When WMoO6 (Pmm2) is calculated with DFT (PBEsol), the formation energy is -2.10 eV/atom.

When rhombohedral TiFeCl6 (R3, no. 146) is calculated with r²SCAN+rVV10, the formation energy is -1.61 eV/atom.

We ran r²SCAN+rVV10 on trigonal Ga4N3Sb (P3m1, no. 156) (remark: doubtful: it includes the strain energy of another functional's geometry) and found that its formation energy is -0.41 eV/atom.

We ran SCAN on RuCoNiAl3 (P3m1) (remark: doubtful: it includes the strain energy of another functional's geometry) and found that its formation energy is -0.76 eV/atom.

We ran MACE-MPA-0 (machine-learned potential) on trigonal Sn5SiC6 (P31m, no. 157) and found that its formation energy is 0.58 eV/atom.

When monoclinic hafnium orthosilicate (C2, no. 5) is calculated with SevenNet-0 (machine-learned potential), the formation energy is -3.11 eV/atom. Experiment gives HfSiO4 (I41/amd) a formation enthalpy of -2050 kJ/mol (powder, 298 K, drop solution calorimetry).

We ran DFT (LDA) on monoclinic SnGe4Si7 (Cm, no. 8) (remark: doubtful: it includes the strain energy of another functional's geometry) and found that its formation energy is 0.05 eV/atom.

When tetragonal CuScSe2 (I-42d, no. 122) is calculated with PET-OMat-S (machine-learned potential), the formation energy is -0.97 eV/atom.

When TiPtS2Se2 (P2/m) is calculated with PET-OMat-S (machine-learned potential) (remark: doubtful: it includes the strain energy of another functional's geometry), the formation energy is -0.71 eV/atom.

When hexagonal CoIn2TiO6 (P-6m2, no. 187) is calculated with DFT (LDA), the formation energy is -2.11 eV/atom.

We ran rev-vdW-DF2 on rhombohedral tetraindium triselenide (R-3m, no. 166) and found that its formation energy is -0.41 eV/atom.

We ran rev-vdW-DF2 on orthorhombic germanium carbide (Imm2, no. 44) and found that its formation energy is 0.82 eV/atom.

When TaW2 (Fmmm) is calculated with DFT (PBEsol), the formation energy is -0.07 eV/atom.

When trigonal Al2PBi (P3m1, no. 156) is calculated with MS2 (remark: doubtful: it includes the strain energy of another functional's geometry), the formation energy is -0.19 eV/atom.

When orthorhombic PtCoSi2 (Pmc21, no. 26) is calculated with DFT (PBE), the formation energy is -0.64 eV/atom.

We ran DFT (r2SCAN) on Ni3N (P6322) and found that its formation energy is 0.00 eV/atom.

We ran DFT (r2SCAN) on Cd4Al6O12S (I-43m) (remark: doubtful: it includes the strain energy of another functional's geometry) and found that its formation energy is -2.60 eV/atom.

We ran DFT (LDA) on trigonal MoSeTe (P3m1, no. 156) (remark: doubtful: it includes the strain energy of another functional's geometry) and found that its formation energy is -0.48 eV/atom.

When monoclinic Cd6S5Se (Cm, no. 8) is calculated with RPBE, the formation energy is -0.66 eV/atom.

When rutile hafnia is calculated with revPBE (remark: doubtful: it includes the strain energy of another functional's geometry), the formation energy is -3.27 eV/atom. Experiment gives HfO2 (P21/c) a formation enthalpy of -1145 kJ/mol (298 K, Barin thermochemical tables).

We ran DFT (LDA) on tetragonal Ba3Ru2O7 (I4/mmm, no. 139) (remark: doubtful: it includes the strain energy of another functional's geometry) and found that its formation energy is -2.45 eV/atom.

When NdFe3Ni2Zn (P63/mmc) is calculated with DFT (PBE), the formation energy is -0.10 eV/atom.

We ran DFT (PBE) on tetragonal Zr3Ti3In2C2 (P-4m2, no. 115) and found that its formation energy is -0.54 eV/atom.

When MoPI (P-6m2) is calculated with rev-vdW-DF2, the formation energy is 0.02 eV/atom.

When cubic KVH3 (Pm-3m, no. 221) is calculated with DFT (r2SCAN) (remark: doubtful: it includes the strain energy of another functional's geometry), the formation energy is -0.27 eV/atom.

When K2TaNbO6 (Fm-3m) is calculated with DFT (LDA) (remark: doubtful: it includes the strain energy of another functional's geometry), the formation energy is -3.00 eV/atom.

When rhombohedral LaY3O6 (R-3, no. 148) (R3 order with 12% unlike pairs) is calculated with DFT (r2SCAN) (remark: doubtful: it includes the strain energy of another functional's geometry), the formation energy is -3.83 eV/atom.

When monoclinic Sn3Si5Ge8 (Cm, no. 8) (Cm order with 29% unlike pairs) is calculated with PET-OMat-S (machine-learned potential), the formation energy is 0.07 eV/atom.

We ran DFT (r2SCAN) on MgCuO2 (Pmn21) (remark: doubtful: it includes the strain energy of another functional's geometry) and found that its formation energy is -1.70 eV/atom.

We ran SevenNet-0+D3(BJ) (machine-learned potential) on GaScN2 (P3m1) and found that its formation energy is -1.13 eV/atom.

We ran SevenNet-l3i5 (machine-learned potential) on tetragonal Na3CuO3 (P42/mnm, no. 136) and found that its formation energy is -1.15 eV/atom.

When Fe2Co2MnO8 (C2221) is calculated with PBE+U, the formation energy is -1.50 eV/atom.